Simulation summary

| Crystal | System | observed | Method | Computed largest eigenvalue gap in the neighborhood of the Fermi level [eV] | Computed energy of the lowest unoccupied state relative to the highest occupied state [eV] |
|---|---|---|---|---|---|
| rock-salt RbBr | neutral interstitial rubidium (Rb_i), 32-atom cell | undoped RbBr (Fm-3m): optical gap = 6.6 eV (lowest absorption peak) | DFT-PBE | 4.444 | 0.000 |